Relaxed structures from a DFT study of Si (Fd-3m) with Mg on 0.781% of the Si sites (3.9×10²⁰ cm⁻³); periodic array of neutral dopants, at the undoped r2SCAN lattice

They can include metastable forms, forms that only their symmetry keeps from distorting, and reference structures, such as a clean host or a free molecule. Many lattices were held, and may come from another functional.

A doped cell (1 Mg and 127 Si atoms, net moment 1.8 μB), relaxed in r2SCAN on the undoped crystal's lattice:
128
Lattice="0 10.8887 10.8887 10.8887 0 10.8887 10.8887 10.8887 0" pbc="T T T"
Si 0.66 0.681 0.701
Si 3.403 3.423 0.701
Si 6.125 6.126 0.68
Si 8.846 8.847 0.68
Si 3.403 0.681 3.405
Si 0.682 3.401 3.402
Si 6.125 3.402 3.404
Si 3.406 6.125 3.403
Si 8.847 6.125 3.403
Si 6.125 8.847 3.402
Si 11.57 8.847 3.404
Si 8.847 11.566 3.403
Si 4.764 4.764 4.763
Si 7.485 7.487 4.764
Si 10.208 10.208 4.763
Si 12.931 12.93 4.765
Si 6.125 0.681 6.124
Si 3.403 3.403 6.124
Si 8.846 3.402 6.125
Si 0.682 6.126 6.127
Si 6.125 6.124 6.125
Si 11.57 6.126 6.125
Si 3.403 8.827 6.105
Si 8.848 8.847 6.125
Si 14.291 8.847 6.124
Si 6.145 11.569 6.105
Si 11.569 11.569 6.124
Si 8.846 14.289 6.127
Si 7.487 4.764 7.486
Si 4.763 7.483 7.487
Si 10.208 7.485 7.486
Si 7.489 10.209 7.487
Si 12.93 10.208 7.486
Si 10.21 12.93 7.486
Si 15.653 12.931 7.486
Si 12.931 15.651 7.486
Si 8.845 0.681 8.847
Si 6.125 3.403 8.847
Si 11.549 3.423 8.847
Si 3.403 6.123 8.847
Si 8.847 6.125 8.844
Si 14.291 6.127 8.847
Si 0.66 8.827 8.847
Si 6.145 8.827 8.847
Si 11.569 8.847 8.847
Si 17.014 8.847 8.848
Mg 3.403 11.569 8.847
Si 8.849 11.569 8.847
Si 14.291 11.569 8.847
Si 6.145 14.312 8.847
Si 11.569 14.292 8.848
Si 8.847 17.014 8.85
Si 10.194 4.778 10.207
Si 7.5 7.472 10.207
Si 12.931 7.488 10.208
Si 10.21 10.209 10.208
Si 15.653 10.208 10.208
Si 7.489 12.929 10.207
Si 12.93 12.931 10.208
Si 18.373 12.93 10.208
Si 10.207 15.653 10.208
Si 15.652 15.651 10.208
Si 12.932 18.372 10.207
Si 4.876 10.096 10.32
Si 8.848 3.401 11.567
Si 6.123 6.126 11.567
Si 11.571 6.124 11.567
Si 3.403 8.827 11.589
Si 8.846 8.849 11.567
Si 14.292 8.847 11.57
Si 6.145 11.569 11.589
Si 11.569 11.57 11.57
Si 17.014 11.569 11.57
Si 8.848 14.291 11.569
Si 14.291 14.292 11.57
Si 11.57 17.013 11.569
Si 12.932 4.778 12.944
Si 10.209 7.487 12.93
Si 15.653 7.485 12.931
Si 7.5 10.209 12.944
Si 12.931 10.209 12.929
Si 18.375 10.208 12.931
Si 4.763 12.929 12.933
Si 10.207 12.931 12.931
Si 15.652 12.93 12.929
Si 21.083 12.929 12.944
Si 7.485 15.652 12.93
Si 12.93 15.653 12.931
Si 18.374 15.652 12.93
Si 10.209 18.375 12.93
Si 15.651 18.361 12.944
Si 12.932 21.098 12.933
Si 8.847 6.125 14.291
Si 6.123 8.849 14.291
Si 11.571 8.849 14.292
Si 8.847 11.572 14.291
Si 14.291 11.569 14.289
Si 11.57 14.291 14.29
Si 17.012 14.289 14.292
Si 14.288 17.014 14.291
Si 12.932 7.472 15.639
Si 10.194 10.209 15.639
Si 15.651 10.209 15.65
Si 12.932 12.929 15.65
Si 18.388 12.929 15.639
Si 15.651 15.666 15.639
Si 7.487 12.931 15.652
Si 10.209 15.652 15.653
Si 21.098 15.652 15.653
Si 12.93 18.374 15.652
Si 18.374 18.375 15.653
Si 15.652 21.097 15.654
Si 8.848 8.849 17.015
Si 11.549 11.569 16.993
Si 14.292 14.312 16.993
Si 17.012 17.013 17.016
Si 12.818 10.096 18.263
Si 15.764 13.042 18.263
Si 10.205 12.929 18.376
Si 12.932 15.655 18.376
Si 18.388 15.666 18.376
Si 15.652 18.376 18.375
Si 21.083 18.361 18.376
Si 18.373 21.097 18.375
Si 15.651 15.655 21.096
Si 18.375 18.374 21.097
Si 21.094 21.098 21.096
Si 12.818 13.042 21.209
